First-principles data

Formula	Symmetry	System	lab value	Method	Result
Nb₂Sr₃O₇	I4/mmm	(110) surface	-	r2SCAN meta-GGA	γ_surf 1.18 J/m^2
ThTi2O6	C2/m	-	volume = 12.86 Å³/atom (diffraction)	HSE06 hybrid DFT	volume 12.8 Å³ per atom
ordered Sn₀.₅Ge₀.₅O₂	P2₁/c	point defect V_O⁰	-	r2SCANh	change in total cell magnetization due to one vacancy 0.00 Bohr magnetons
MgTaN2	I41/amd	-	-	r2SCAN meta-GGA	bulk modulus B 263 GPa
wurtzite InP	P63mc	interstitial I	-	the study of a defect (r2SCAN+rVV10, against HSE06's band edges)	mid-gap defect formation energy in the most favourable chemical-potential limit 4.18 eV; interstitial E_f at EF = Eg/2 (elemental chemical potential) 3.12 eV
Ru₇Mn₂	P-3m1	-	-	r2SCAN meta-GGA	shear modulus G 103 GPa; Young's modulus E 270 GPa
SnTa₂	I4/mmm	(105) surface	-	r2SCAN meta-GGA	γ_surf 1.94 J/m^2
ZnGeAsP	Cc	-	-	r2SCAN meta-GGA	shear modulus G 49 GPa; Young's modulus E 122 GPa
LaCu3	Pnma	-	-	r2SCAN, for its lowest face	E_surf 1.05 J/m^2; WF 2.35 eV
TiZr₅N₆	Cmcm	(310) surface	-	r2SCAN meta-GGA	γ_surf 2.07 J/m^2
Hf2Ti3Si4	P21/c	interstitial Br	-	r2SCAN meta-GGA	net cell magnetic moment change ΔM for one added Br atom 0.00 Bohr magnetons
PbMg15Zn16S32	I-4m2	-	-	r2SCANh	volume 21.4 Å³ per atom
orthorhombic NbCaO₃	-	-	-	DFT (PBEsol)	magnetic moment per atom 0.00 Bohr magnetons per atom
Cr2MnFeAl2	P4mm	-	-	r2SCAN meta-GGA	volume 13.7 Å³ per atom
LiBa2Cu	P63/mmc	(0001) surface	-	RPBE	ΔE_N (RPBE) -0.70 eV
ordered Hf₀.₈₇₅Ti₀.₁₂₅O₂	P-1	-	-	HSE06 hybrid DFT	bandgap calculated with spin–orbit coupling (SOC) 4.66 eV; theoretical density 9.48 g/cm^3; signed distance to the hull of all other phases (positive above) 20 meV atom⁻¹
dirubidium molybdate	Pnma	-	-	HSE06 hybrid DFT	calculated Eg 6.17 eV
Li4Ag4In	P-3m1	-	-	r2SCAN meta-GGA	calculated Eg 0.00 eV
PdTc₂Hf₃	P4/mmm	-	-	DFT (PBEsol)	formation energy per atom -0.61 eV atom⁻¹
CeCs₂O₃	Cmc2₁	-	-	G0W0@r2SCAN, before the exciton	calculated G₀W₀ quasiparticle gap (excitonic effects neglected) 5.30 eV
Bi₈K₂Se₁₃	C2/m	(10-1) surface	-	r2SCAN meta-GGA	γ_surf 0.30 J/m^2
CrV₃C	C2/m	(10-2) surface, no spin	-	r2SCAN meta-GGA	workfunction 4.09 eV
Na4Sr2SiAs4	Cc	-	-	HSE06 hybrid DFT	calculated Eg 1.26 eV
Sc₂Sr₃O₅Br₂	I4/mmm	-	-	r2SCAN meta-GGA	theoretical density 4.59 g/cm^3; signed distance to the hull of all other phases (positive above) 1 meV atom⁻¹; cohesive energy 5.78 eV atom⁻¹
SrRuO4	I41/a	-	-	r2SCAN meta-GGA	calculated minimum vertical gap between the valence and conduction bands 0.93 eV
rock-salt columbium carbide	Fm-3m	-	bulk modulus = 281 GPa (powder, synchrotron X-ray diffraction in a diamond anvil cell to 38 GPa)	DFT (PBEsol)	bulk modulus B 322 GPa
Fe2MnAl	I4/mmm	-	-	r2SCAN meta-GGA	formation energy per atom -0.10 eV atom⁻¹
AlZnTi₂	P4/mmm	-	-	DFT (PBEsol)	formation energy per atom -0.31 eV atom⁻¹
SiB3	Imma	Fe on Si's site	-	r2SCAN, against HSE06's band edges	defect donor level below the conduction band edge 1.57 eV; acceptor level position above Ev 1.24 eV; ionisation energy of the defect's deepest level with respect to the closer band edge 0.94 eV
chalcopyrite magnesium germanium diphosphide	-	-	MgGeP2 (sphalerite, F-43m): band gap = 2.0 eV	HSE06 hybrid DFT	calculated minimum vertical gap between the valence and conduction bands 2.10 eV
Ni₇Y₃Ge₄	C2/m	-	-	r2SCAN meta-GGA	magnetic moment per atom 0.00 Bohr magnetons per atom
Ti₃Hf₂Ge₄	Pnma	-	-	r2SCAN meta-GGA	volume 16.8 Å³ per atom